{"formula": "ordered Cd₀.₂₅Mg₀.₂₅Hg₀.₅S₀.₂₅Te₀.₇₅", "sg": "Aem2", "xc": "DFT (PBE)", "mass per unit volume [g cm⁻³]": 5.945, "mean nearest-neighbour distance [Å]": 2.697, "unit-cell edge length a [Å]": 9.133, "lattice parameter b [Å]": 9.102, "unit-cell parameter c [Å]": 12.80}
{"formula": "LiLu₄S₈Sc", "sg": "F4̄3m", "case": "constrained to the LiLu₄AlS₈ lattice", "xc": "DFT (PBEsol)", "mean nearest-neighbour distance [Å]": 2.463, "average distance from the Sc site to its 4 nearest neighbors [Å]": 2.425}
{"formula": "CoNiSi4", "sg": "P4/nmm", "xc": "DFT (PBEsol)", "average volume per atom [Å³ per atom]": 12.7}
{"formula": "ordered CsSnCl₁.₅Br₁.₅", "sg": "P4̄m2", "measured": "CsSnCl1.5Br1.5 (alloy, Pm-3m): band gap = 2.26 eV (diffuse reflectance)", "xc": "SCAN", "computed smallest direct gap [eV]": 1.054}
{"formula": "aluminum monosulfide", "case": "atomically thin sheet", "xc": "HSE06@PBE", "IP [eV]": 6.62}
{"formula": "ordered Hf₀.₁₂₅Zr₀.₈₇₅N", "sg": "I4/mmm", "case": "[100] axis strained uniaxially by +2%", "xc": "DFT (PBE)", "unit-cell parameter c [Å]": 18.30, "mass per unit volume [g cm⁻³]": 7.880, "mean nearest-neighbour distance [Å]": 2.279, "minimum first-shell distance around Zr [Å]": 2.281, "longest Zr–neighbour distance in the first coordination sphere [Å]": 2.339, "strain averaged over the two transverse directions [%]": -0.291}
{"formula": "α-PbO", "sg": "P4/nmm", "case": "+2.25% biaxial strain in the (001) plane", "xc": "r²SCAN+rVV10", "remark": "doubtful", "mh* (harmonic average over directions) [m0]": 2.148}
{"formula": "RbBr3", "sg": "I4/mmm", "xc": "DFT (PBEsol)", "mean density of states in a window of roughly ±0.2 eV centred on EF [states/eV per atom]": 1.157, "average Fermi velocity [10⁵ m/s]": 3.121}
{"formula": "F₅Li₂Mn", "sg": "C2/c", "case": "[010] axis strained uniaxially by +1%", "xc": "TPSS", "remark": "not the ground state", "highest spin magnetic moment among all atomic sites [μB]": 3.195}
{"formula": "IrPd₂Si₄Ti", "sg": "Pm", "case": "+2% (001) biaxial strain", "xc": "DFT-LDA", "mean density of states in a window of roughly ±0.2 eV centred on EF [states/eV per atom]": 0.309}
{"formula": "ordered AlSe₀.₇₅S₀.₂₅", "sg": "P3m1", "case": "+3% (0001) biaxial strain", "xc": "r2SCAN meta-GGA", "effective mass of electrons [m0]": 0.69}
{"formula": "ordered Na₀.₅Li₀.₅S", "sg": "P3m1", "xc": "PBE+D3(BJ)", "remark": "doubtful: it includes the strain energy of another functional's geometry", "ΔEf [eV atom⁻¹]": -0.99}
{"formula": "ordered GaTe₀.₅Se₀.₂₅S₀.₂₅", "case": "atomically thin sheet, biaxial strain ε∥ = +1.2%", "xc": "DFT-LDA", "mean nearest-neighbour distance [Å]": 2.450, "thickness t measured between outermost atomic centres [Å]": 5.076, "minimum first-shell distance around Te [Å]": 2.613, "longest Te–neighbour distance in the first coordination sphere [Å]": 2.650}
{"formula": "zirconium germanate", "sg": "Cmmm", "xc": "WC", "mh* (harmonic average over directions) [m0]": 1.687}
{"formula": "TaNb3N4", "sg": "P-6m2", "case": "+0.75% uniaxial strain along [0001]", "xc": "DFT (PBEsol)", "mean density of states in a window of roughly ±0.2 eV centred on EF [states/eV per atom]": 0.086, "strain energy per atom [meV per atom]": 1.343, "uniaxial tensile stress (negative in compression) [GPa]": 5.641}
{"formula": "Pt₂Se₆Ta", "sg": "P3̄m1", "xc": "rev-vdW-DF2", "average volume per atom [Å³ per atom]": 21.9}
{"formula": "Cr₇N₈V", "sg": "P3m1", "xc": "SevenNet-0 (machine-learned potential)", "remark": "doubtful", "average volume per atom [Å³ per atom]": 8.4}
{"formula": "B1 niobium carbide", "measured": "volume = 11.16 Å³/atom (diffraction)", "xc": "r2SCAN meta-GGA", "average volume per atom [Å³ per atom]": 11.2}
{"formula": "AsBrZr", "case": "atomically thin sheet, biaxial strain ε∥ = +1%", "xc": "DFT (PBE)", "lowest ω_opt(Γ) (< 0 if imaginary) [cm-1]": 80.21}
{"formula": "indium(III) telluride", "sg": "Cc", "measured": "In2Te3 (F-43m): formation enthalpy = -191.6 kJ/mol (298.15 K)", "xc": "PET-MAD-S 1.6 (machine-learned potential)", "ΔEf [eV atom⁻¹]": -0.47}
{"formula": "Mn6SnGeC2", "sg": "P4/mmm", "case": "-1.5% biaxial strain in the (001) plane", "xc": "DFT (PBEsol)", "ε⊥ (normal to the (001) plane) [%]": 0.786}
{"formula": "Al₂Mo", "sg": "P3̄m1", "xc": "DFT (PBEsol)", "lowest ω_opt(Γ) (< 0 if imaginary) [cm-1]": 70.38}
{"formula": "GeO₂Zn", "sg": "P4/nmm", "xc": "DFT-LDA", "ΔEf [eV atom⁻¹]": -1.21}
{"formula": "praseodymium", "sg": "Fm3̄m", "xc": "DFT (PBEsol)", "net magnetization [Bohr magnetons per atom]": 1.83}
{"formula": "BiSbTe₃", "sg": "R3m", "case": "[11̄00] axis strained uniaxially by +1.5%", "xc": "PBE+D3(BJ)", "strain averaged over the two transverse directions [%]": -0.496}
{"formula": "Ga2PSb", "sg": "P-4m2", "xc": "optB88-vdW", "remark": "without LO-TO splitting", "highest Γ-point phonon frequency [cm-1]": 311}
{"formula": "wurtzite zinc sulfide", "measured": "ZnS (F-43m): highest zone-centre phonon = 277 cm⁻¹ (Raman scattering at room temperature)", "xc": "PBE+D3(BJ)", "remark": "without LO-TO splitting", "highest Γ-point phonon frequency [cm-1]": 339}
{"formula": "GeHfO₇Y₂", "sg": "Cm", "xc": "DFT (PBE)", "average distance from the Hf site to its 4 nearest neighbors [Å]": 1.976}
{"formula": "AgAs₂CuTe₂", "sg": "Pmn2₁", "xc": "PET-OMat-S (machine-learned potential)", "B0 [GPa]": 47}
{"formula": "ordered PbSe₀.₈Te₀.₂", "sg": "C2/m", "xc": "DFT (PBEsol)", "average volume per atom [Å³ per atom]": 29.2}
{"formula": "BiPd", "sg": "Cmc21", "case": "+1.5% uniaxial strain along [100]", "xc": "DFT (PBE)", "longest Bi–neighbour distance in the first coordination sphere [Å]": 3.260, "strain averaged over the two transverse directions [%]": -0.639}
{"formula": "ordered AlP₀.₅As₀.₅", "sg": "P3m1", "case": "[0001] axis strained uniaxially by +2%", "xc": "HSE06@PBE", "computed smallest direct gap [eV]": 2.901}